Task: estimate the PET-OMAD-S (machine-learned potential) result for CaNi₂Si₂ (I4/mmm).
Answer: c44 69.07 GPa, ν (Hill average) 0.294, longitudinal acoustic velocity (polycrystalline average) 6.092 km/s, shear sound speed (polycrystalline) 3.291 km/s and θ_D from elastic constants 444.5 K

Task: estimate the DFT-PBEsol result for γ-zirconium monohydride (P4₂/mmc) (+1.5% shear strain between [001] and [100]).
Answer: density of electronic states g(E) within roughly 0.2 eV on either side of the Fermi level 0.549 states/eV per atom, Fermi velocity averaged over the Fermi surface 3.157 10⁵ m/s, orientationally averaged unscreened plasma frequency 4.086 eV, ρ × λ (directional average) 12.51 10⁻¹⁶ Ω m², E(ε) − E(0) 0.357 meV per atom and shearing stress 0.641 GPa

As measured, unstrained AlN (P63mc) has a thermal conductivity of 170 W/(m K) (packaging ceramic). As measured, unstrained AlN (hexagonal, P63mc) has a thermal conductivity of 285 W/(m K). As measured, unstrained AlN (wurtzite, P63mc) has a thermal conductivity of 2.5 W/(cm K), or 250 W/(m K) (single crystal, 300 K).
Q: What does PET-MAD-S 1.6+D3(BJ) (machine-learned potential) give for wurtzite AlN (P63mc) (-1.5% biaxial strain in the (0001) plane)?
A: The mean κ_lat (T = 300 K) is 322.0 W/m-K, the κ_L (⊥ c, 300 K) is 327.9 W/m-K, the lattice thermal conductivity in the c direction at 300 K is 310.3 W/m-K and the Tr(κ_L)/3 at 300 K with zero isotopic mass variance is 322.5 W/m-K.

Experimentally, InP (F-43m) has a thermal conductivity of 0.68 W/(cm K) (300 K, n-type).
Task: estimate the DFT-PBEsol result for cubic indium phosphide (F4̄3m) (at 1.5 GPa).
Answer: mean κ_lat (T = 300 K) 63.51 W/m-K and Tr(κ_L)/3 at 300 K with zero isotopic mass variance 64.25 W/m-K

When unstrained ZnTe (F-43m) is measured, the highest zone-centre phonon is 176.8 cm⁻¹ (inelastic neutron scattering at room temperature).
Q: What does Stillinger-Weber (force field) give for sphalerite zinc telluride (+1.6% biaxial strain in the (001) plane, other dimensions held) (remark: without LO-TO splitting)?
A: The highest Γ-point phonon frequency is 272 cm⁻¹.

Task: estimate the DFT-PBEsol result for zincblende Si₀.₅Ge₀.₅ (-0.5% biaxial strain in the (001) plane).
Answer: ν (Hill average) 0.219, longitudinal acoustic velocity (polycrystalline average) 6.360 km/s, shear sound speed (polycrystalline) 3.815 km/s and θ_D from elastic constants 454.7 K

When SrCl2 (Fm-3m) is measured, the band gap is 7.5 eV (Cl K and L2).
Q: What does GW (G0W0@LDA) give for fluorite-type SrCl2 (Fm-3m) (remark: doubtful: the step to a band edge, which was taken from another method's bands, may not hold here)?
A: The theoretical minimum direct energy gap is 8.087 eV.

Q: What does EAM (force field) give for C15 Mo₂Zr (Fd3̄m) (-2.4% biaxial strain in the (001) plane)?
A: The E(ε) − E(0) is 23.93 meV per atom and the half-trace of the in-plane stress tensor (compression negative) is -9.030 GPa.

Task: estimate the PBE+D3 result for ordered Ga₀.₅Al₀.₅N (R3̄m) (+2% biaxial strain in the (11-20) plane).
Answer: theoretical minimum direct energy gap 2.471 eV

As measured, unstrained SrSe (NaCl type, Fm-3m) has a smallest direct gap of 4.47 eV (single crystal, 2 K, direct gap at X point).
Task: estimate the hybrid DFT (HSE06) result for rocksalt strontium selenide (Fm3̄m) (-2.4% biaxial strain in the (001) plane).
Answer: theoretical minimum direct energy gap 3.541 eV

Q: What does DFT-PBEsol give for Cu₂InSb (P6̄m2)?
A: The volume is 18 Å³/atom.

Task: estimate the DFT-PBEsol result for LaZn (Pm3̄m).
Answer: density of electronic states g(E) within roughly 0.2 eV on either side of the Fermi level 1.000 states/eV per atom, Fermi velocity averaged over the Fermi surface 4.421 10⁵ m/s, G_Hill 27.27 GPa, VRH Young's modulus 69.89 GPa, c11 73.98 GPa and c12 42.97 GPa

Q: What does DFT-PBEsol give for lithium zirconium nitride (P3̄m1) (-1.6% biaxial strain in the (0001) plane)?
A: The c13 is 62.88 GPa, the c33 is 203.2 GPa, the c44 is 111.2 GPa, the E(ε) − E(0) is 6.697 meV per atom, the half-trace of the in-plane stress tensor (compression negative) is -6.819 GPa and the ν (Hill average) is 0.175.

Q: What does revPBE+D3(BJ) give for zinc silicon nitride (R3m)?
A: The formation energy from the elements is -0.7 eV/atom.

Q: What does WC give for K2Te (Fm-3m) (+2% uniaxial strain along [001], other dimensions held) (remark: doubtful)?
A: The harmonic mean of the directional hole effective masses is 7.321 m₀.

Q: What does MACE-MPA-0 (machine-learned potential) give for B2 AuZn (Pm3̄m) (remark: without LO-TO splitting)?
A: The highest Γ-point phonon frequency is 125 cm⁻¹.

Task: estimate the PET-OMAD-S (machine-learned potential) result for La₄PTe₃ (Pm3̄m).
Answer: G_Hill 14.28 GPa, VRH Young's modulus 39.38 GPa, ω_max(Γ) of the simulation cell 164.0 cm⁻¹, ΔH_mix relative to LaTe (Fm3̄m) and LaP (Fm3̄m) 18.71 meV per atom, ν (Hill average) 0.379 and longitudinal acoustic velocity (polycrystalline average) 3.363 km/s

Q: What does DFT (LDA) give for KSn (Cmcm) (remark: doubtful)?
A: The Fermi velocity averaged over the Fermi surface is 4.415 10⁵ m/s.

Q: What does DFT-PBEsol give for HfSiC2 (R3m) (+0.5% biaxial strain in the (0001) plane)?
A: The ε_⊥ (normal to the (0001) plane) is -0.265 %.

Task: estimate the DFT-PBEsol result for half-Heusler BiFeNb.
Answer: theoretical energy band gap 0.6 eV

In the lab, Na2Te (Fm-3m) shows a volume of 32.60 Å³/atom (diffraction).
Q: What does DFT-PBEsol give for Na2Te (Fm-3m)?
A: The volume is 32 Å³/atom.

Q: What does DFT (LDA) give for InAlSi (F-43m) (on the lattice of LiAlSi)?
A: The theoretical energy band gap is 0.0 eV.

Measurements on YBi2O4I (P4/mmm) find a volume of 18.14 Å³/atom (diffraction).
Task: estimate the DFT-PBE result for YBi2O4I (P4/mmm).
Answer: volume 19 Å³/atom

In the lab, LaSe (Fm-3m) shows a resistivity of 54.1 μΩ cm.
Q: What does DFT (r2SCAN) give for rocksalt lanthanum monoselenide (Fm3̄m)?
A: The electrical resistivity at 300 K is 24 μΩ·cm.

Task: estimate the DFT-PBE result for HfWCN (P3m1).
Answer: density of electronic states g(E) within roughly 0.2 eV on either side of the Fermi level 0.377 states/eV per atom and Fermi velocity averaged over the Fermi surface 3.565 10⁵ m/s

Experiment gives CuLaSi (P63/mmc) a volume of 21.41 Å³/atom (diffraction).
Task: estimate the PET-OMAD-S (machine-learned potential) result for CuLaSi (P6₃/mmc) (remark: doubtful: it relaxed to a cell whose proportions differ from the given one's by over 8%).
Answer: volume 20 Å³/atom

When unstrained AgMg (Pm-3m) is measured, the volume is 16.85 Å³/atom (diffraction).
Task: estimate the PET-MAD-S 1.6 (machine-learned potential) result for CsCl-type AgMg (+4.5% biaxial strain in the (001) plane).
Answer: volume 19 Å³/atom

Task: estimate the DFT-PBE result for Mo₃N₄Ti (Pm3̄m).
Answer: formation energy from the elements -0.5 eV/atom

Task: estimate the DFT-PBEsol result for AuMgSn (P6₃mc) (on the lattice of YAuSn).
Answer: electrical resistivity at 300 K 23 μΩ·cm

Task: estimate the DFT (LDA) result for ordered Sr₁.₅Ca₀.₅ZnN₂ (Amm2).
Answer: volume 17 Å³/atom

Task: estimate the DFT-PBEsol result for N₂TiW (P6̄m2).
Answer: formation energy from the elements -1.2 eV/atom

When YN (Fm-3m) is measured, the band gap is 1.5 eV.
Q: What does PW91 give for rocksalt yttrium nitride (Fm3̄m)?
A: The theoretical energy band gap is 0.2 eV.